With HISS, we obtain for the La-Ni-Zn compound La2NiZn in Amm2 a volume of 26.4 Å³/atom. Calculations on the Zr-Ti-Ni compound Zr2TiNi in P4/mmm with PBEsol yield a volume of 17.6 Å³/atom. With SevenNet-0+D3(BJ) (machine-learned potential), we obtain for SbTe2 in C2/m a volume of 31.2 Å³/atom. Calculations on ordered Sn0.25Ge0.75O2 in Immm with PET-OMAD-S+D3(BJ) (machine-learned potential) yield a volume of 10.0 Å³/atom. Calculations on NaCdAs in P-6m2 with r2SCAN yield a volume of 26.4 Å³/atom. In experiments on NaCdAs (Pnma), the volume is 22.71 Å³/atom (diffraction). With r2SCAN, we obtain for CaRuO4 in I41/a a volume of 12.9 Å³/atom. Calculations on Cd5ZnS4Se2 in Cm with HSE06 yield a volume of 25.6 Å³/atom. With r2SCAN, we obtain for ZnInGaTeS3 in P1 a volume of 25.0 Å³/atom. With SG4, we obtain for the Mg-Sc-Cu compound Mg2ScCu3 in P4/mmm a volume of 15.7 Å³/atom. With PBEsol, we obtain for ordered Ta0.5Nb0.5Co2Al3 in I4/mmm (under biaxial strain of +0.5% in the (100) plane) a volume of 13.0 Å³/atom. Calculations on the Y-Ru-Co compound Y4RuCo in I422 with HSE06 yield a volume of 23.9 Å³/atom. Calculations on the chromium indium boride Cr2InB2 in Cmmm (+4.5% [010] uniaxial strain) with r2SCAN yield a volume of 11.0 Å³/atom. With HSE06, we obtain for the Ca-Ag compound Ca2Ag in I4/mcm a volume of 32.1 Å³/atom. Calculations on ordered In0.5Ga0.5Sb0.25As0.75 in P3m1 with HISS+SOC yield a volume of 26.6 Å³/atom. With r2SCAN, we obtain for SnB2TiSe6 in R-3 a volume of 23.4 Å³/atom. Calculations on CdZnCuMgSe4 in I-4 with r2SCAN yield a volume of 24.4 Å³/atom. With HSE06+D3, we obtain for NbSe2H in R3m a volume of 16.6 Å³/atom. With r2SCAN, we obtain for the calcium magnesium selenide CaMgSe2 in Cmcm a volume of 25.5 Å³/atom. With SevenNet-l3i5+D3(BJ) (machine-learned potential), we obtain for SbAsS2F2 in Pmn21 (remark: doubtful: it relaxed to a cell whose proportions differ from the given one's by over 8%) a volume of 17.5 Å³/atom. Calculations on the Y-Au-Al compound YAu2Al in Fm-3m with r2SCAN yield a volume of 19.6 Å³/atom. Calculations on Al2Ga4N4SbP in Cm with SOGGA yield a volume of 14.3 Å³/atom. With optB88-vdW, we obtain for 1T-platinum disulfide (under biaxial strain of +1.5% in the (10-10) plane) a volume of 19.6 Å³/atom. Measurements on unstrained PtS2 (P-3m1) find a volume of 18.26 Å³/atom (diffraction). Calculations on the Ta-W-Ti compound Ta3W2Ti in P4/mmm with r2SCAN yield a volume of 17.1 Å³/atom. Calculations on Al2B3N5 in I-4m2 with PBEsol yield a volume of 7.6 Å³/atom.